Computed values

hexagonal TlScSe<sub>2</sub> (space group No. 194)
functional: PET-OMAD-S (machine-learned potential)
C44: 25.63 GPa
Poisson's ratio (Voigt–Reuss–Hill average): 0.275
v<sub>L</sub> (polycrystal): 3.432 km s⁻¹
transverse wave speed c<sub>T</sub> in a polycrystalline solid: 1.912 km s⁻¹
Debye temperature from elastic wave velocities: 217.2 K

monoclinic Cd<sub>3</sub>ZnTe<sub>3</sub>S (space group No. 8)
functional: DFT-HSE06
computed electronic band gap: 1.60 eV

cubic copper germanide (space group No. 221)
functional: DFT-r2SCAN
electron-phonon resistivity at 300 K: 5.8 μΩ cm

HfTiS4 (space group P2/m)
functional: HSE06+D3
maximum phonon frequency at Γ (simulation cell): 385.5 cm⁻¹

hcp indium
functional: DFT-PBEsol
average volume per atom: 25.7 Å³/atom
experiment: In (I4/mmm): volume = 26.02 Å³/atom (diffraction)

trigonal InCaSiH (space group No. 156)
functional: DFT (LDA)
C33: 65.78 GPa
C44: 34.00 GPa
Poisson's ratio (Voigt–Reuss–Hill average): 0.231
v<sub>L</sub> (polycrystal): 4.982 km s⁻¹
transverse wave speed c<sub>T</sub> in a polycrystalline solid: 2.949 km s⁻¹
Debye temperature from elastic wave velocities: 368.0 K

tetragonal PtRh<sub>2</sub>Cu (space group No. 139)
functional: DFT-PBEsol
formation energy from the elements: -0.01 eV per atom

LaIrZn (space group P-6m2), +2.4% uniaxial strain along [1-100], other dimensions held
functional: PET-MAD-S 1.6 (machine-learned potential)
strain-induced change in total energy: 4.041 meV atom⁻¹
longitudinal stress in uniaxial tension (+) or compression (−): 2.367 GPa

orthorhombic LiNaK<sub>2</sub>SSe (space group No. 25), -1% biaxial strain in the (100) plane
functional: DFT-PBEsol
total (electronic + ionic) dielectric constant: 9.7

cubic magnesium silicide (space group No. 225)
functional: DFT-r2SCAN
average volume per atom: 21.2 Å³/atom
experiment: volume = 21.22 Å³/atom (diffraction)

cubic Ag<sub>3</sub>CuBr<sub>4</sub> (space group No. 215)
functional: DFT (LDA)
mixing energy relative to CuBr and AgBr in the F-43m structure: 2.699 meV atom⁻¹

La2Y2PSbBi2 (space group P2/m), +1.2% biaxial strain in the (100) plane
functional: DFT-r2SCAN
remark: without LO-TO splitting
highest-frequency Γ mode without LO–TO splitting: 213 cm⁻¹

trigonal ZrAl<sub>2</sub>BaO<sub>6</sub> (space group No. 164)
functional: DFT-r2SCAN
crystal density: 4.919 g cm⁻³
⟨d<sub>NN</sub>⟩: 1.939 Å
lattice constant a: 3.533 Å
length of lattice vector c: 11.82 Å

hexagonal YHBrI (space group No. 186), at 1 GPa
functional: MACE-MPA-0+D3(BJ) (machine-learned potential)
remark: without LO-TO splitting
highest-frequency Γ mode without LO–TO splitting: 1001 cm⁻¹

tetragonal zirconium monosulfide (space group No. 129), +0.8% biaxial strain in the (110) plane
functional: rev-vdW-DF2
computed electronic band gap: 0.00 eV
experiment: unstrained ZrS (NaCl type, Fm-3m): band gap = 0 eV (a metal, no gap)

tetragonal ZnCuIr<sub>2</sub> (space group No. 99)
functional: vdW-DF2
bulk modulus: 141 GPa

Ta5Ru (space group Cmmm)
functional: DFT-PBEsol
DOS within ~0.2 eV of E<sub>F</sub>: 0.783 states/eV per atom
polycrystalline shear modulus in the Voigt-Reuss-Hill approximation: 75.80 GPa
E<sub>Hill</sub>: 204.9 GPa
Poisson's ratio (Voigt–Reuss–Hill average): 0.351
v<sub>L</sub> (polycrystal): 4.469 km s⁻¹
transverse wave speed c<sub>T</sub> in a polycrystalline solid: 2.139 km s⁻¹

Sn3S4Se2 (space group C2/m)
functional: SG4
computed electronic band gap: 0.86 eV

trigonal Ag<sub>2</sub>Rh<sub>3</sub>Sb (space group No. 164), -1.2% biaxial strain in the (0001) plane
functional: DFT-PBEsol
DOS within ~0.2 eV of E<sub>F</sub>: 0.859 states/eV per atom
strain-induced change in total energy: 5.223 meV atom⁻¹
avg. in-plane stress (+ = tension): -4.591 GPa

trigonal Zr<sub>2</sub>SnS<sub>3</sub>Se<sub>3</sub> (space group No. 156)
functional: HSEsol
computed minimum vertical band gap: 1.961 eV

rhombohedral potassium niobate
functional: AM05
average volume per atom: 12.9 Å³/atom
experiment: KNbO3 (P4mm): volume = 12.98 Å³/atom (diffraction)

tetragonal PbClBr (space group No. 129)
functional: PET-MAD-S 1.6 (machine-learned potential)
average volume per atom: 30.9 Å³/atom

rhombohedral thallium bismuth sulfide (space group No. 160)
functional: HISS
average volume per atom: 27.4 Å³/atom
experiment: TlBiS2 (R-3m): volume = 26.59 Å³/atom (295 K, diffraction)

orthorhombic Cu<sub>5</sub>Au<sub>3</sub> (space group No. 65)
functional: DFT (LDA)
DOS within ~0.4 eV of E<sub>F</sub>: 0.288 states/eV per atom

rhombohedral Ga<sub>2</sub>Al<sub>5</sub>P<sub>4</sub>Bi<sub>3</sub> (space group No. 160)
functional: DFT-PBEsol
C33: 119.5 GPa
C44: 24.79 GPa
Poisson's ratio (Voigt–Reuss–Hill average): 0.292
v<sub>L</sub> (polycrystal): 4.429 km s⁻¹
transverse wave speed c<sub>T</sub> in a polycrystalline solid: 2.401 km s⁻¹
Debye temperature from elastic wave velocities: 273.7 K

orthorhombic AlGaN<sub>2</sub> (space group No. 31), -4.5% biaxial strain in the (001) plane, other dimensions held
functional: DFT-r2SCAN
strain-induced change in total energy: 80.45 meV atom⁻¹
avg. in-plane stress (+ = tension): -28.42 GPa

BaCaSr4In2O2 (space group I4/mmm, #139), under +2.25% shear between [001] and [100]
functional: DFT-r2SCAN
remark: without LO-TO splitting
highest-frequency Γ mode without LO–TO splitting: 303 cm⁻¹

C54 titanium digermanide (space group No. 70), -1.5% uniaxial strain along [001]
functional: HSE03
remark: without LO-TO splitting
highest-frequency Γ mode without LO–TO splitting: 335 cm⁻¹

tetragonal ZnBeGe<sub>2</sub>N<sub>4</sub> (space group No. 82), at 1.5 GPa
functional: DFT-r2SCAN
volumetric strain: -0.749 %

MgPb2SnTe3S (space group Pm)
functional: DFT-PBEsol
Debye temperature from elastic wave velocities: 184.8 K

AlB2-type magnesium diboride (space group No. 191), +1.5% shear strain between [1-100] and [11-20]
functional: DFT-PBEsol
computed electronic band gap: 0.00 eV
experiment: unstrained MgB2 (P6/mmm): band gap = 0 eV (a metal, no gap)

orthorhombic YNaSeTe (space group No. 24), -1.6% biaxial strain in the (001) plane
functional: PET-MAD-S 1.6 (machine-learned potential)
average volume per atom: 33.5 Å³/atom